DFT results

compound  space group  system  functional  remark  result  experiment
SrMn2As2  P-3m1  -  vdW-DF-cx  -  volume per atom 22 Å^3/atom  -
tetragonal KCuF3  I4/mcm  -  r2SCAN+U  -  E_f -2.4 eV atom⁻¹  -
Mo2BC  Cmcm  -  optB86b-vdW  -  elastic stiffness coefficient c33 569 GPa; elastic stiffness coefficient c44 171 GPa; elastic stiffness coefficient c66 178 GPa  -
alpha-Sb2Te3  -  -  AM05  without LO-TO splitting  highest optical phonon frequency at Γ 171 cm^-1  highest zone-centre phonon 165 cm⁻¹ (rhombohedral, Raman spectroscopy)
spinel-type K2Hg(CN)4  -  -  r2SCAN+D4  -  calculated direct band gap 6.41 eV  -
Li3NiCoMnO6  C2  -  optB88-vdW  -  volume per atom 8 Å^3/atom  -
marcasite-type RuP2  Pnnm  -  revTPSS  -  volume per atom 14 Å^3/atom  volume 14.42 Å³/atom (diffraction)
uranium ruthenium silicide URu2Si2  I4/mmm  -  revPBE  -  unit-cell edge length a 4.169 Å; unit cell dimension c 9.610 Å  a = 4.128, c = 9.592 Å (ThCr2Si2 type, 294 K)
Rh2FeSn  I4/mmm  -  revPBE+D3  -  magnetization M 1.0 μB per atom  saturation moment per atom 0.925 μB
defect chalcopyrite ZnGa2S4  -  -  OFR2  -  volume per atom 20 Å^3/atom  -
cerium rhodium arsenide CeRhAs  Pnma  -  revTPSS  -  shear modulus of a randomly oriented polycrystal 46.1 GPa; E (polycrystalline average) 122 GPa; Poisson's ratio (polycrystalline average) 0.329; elastic stiffness coefficient c11 109 GPa; elastic stiffness coefficient c12 77.9 GPa; elastic stiffness coefficient c13 101 GPa  -
Bi2Ge3O9  P63/m  -  GGA-PBEsol  -  shear modulus of a randomly oriented polycrystal 32.1 GPa; E (polycrystalline average) 78.7 GPa; Poisson's ratio (polycrystalline average) 0.228; elastic stiffness coefficient c11 104 GPa; elastic stiffness coefficient c12 20.0 GPa; elastic stiffness coefficient c13 28.7 GPa  -
tetragonal TiRh  -  -  OFR2  -  magnetization M 0.0 μB per atom  -
europium iridium germanide EuIrGe3  I4mm  -  LDA  in its own antiferromagnetic order  magnetization M 0.0 μB per atom  saturation moment per atom 1.4 μB (single crystal, in a saturating field, high-field magnetization)
willemite-type Zn2GeO4  -  r2SCAN-optimized structure  TASK  -  calculated direct band gap 3.89 eV  band gap 4.9 eV (300 K)
α-Na2IrO3  -  -  r2SCANh  -  magnetization M 0.2 μB per atom  -
orthorhombic NaBF4  -  -  HSEsol  -  E_f -3.1 eV atom⁻¹  formation enthalpy -1843.5 kJ/mol (298 K)
tetragonal MgH2  -  -  OFR2  -  unit-cell edge length a 4.461 Å; unit cell dimension c 2.973 Å  a = 4.501, c = 3.01 Å (α, rutile)
cubic CoSe2  Pa-3  -  MS2  -  E_f -0.4 eV atom⁻¹  formation enthalpy -105.5 kJ/mol (298.15 K, selected mean of calorimetric and electrochemical cell values)
corundum-type Co4Nb2O9  -  -  GGA-PBEsol  -  unit-cell edge length a 5.000 Å; unit cell dimension c 14.139 Å  a = 5.177, c = 14.168 Å (diffraction)
C15b ZrNi5  -  -  optB88-vdW  -  spin moment per Zr atom 0.00 μ_B; spin moment per Ni atom 0.00 μ_B  -
BaTm2ZnO5  Pnma  -  HSEsol  of the electrons alone, at long wavelengths  index of refraction (n) 2.00; birefringence 0.0125  -
alpha-BeO  -  -  r²SCAN  the highest polar mode's  TO(Γ) frequency 736 cm^-1  zone-centre TO phonon 702 cm⁻¹ (infrared Lorentz oscillator parameter)
thallium mercury telluride Tl2Hg3Te4  C2/c  geometry from r2SCAN plus rVV10 nonlocal correlation  G₀W₀@r2SCAN, plus r2SCAN's shift by spin-orbit coupling  -  calculated direct band gap 1.28 eV  optical gap 0.9 eV (at an unstated temperature)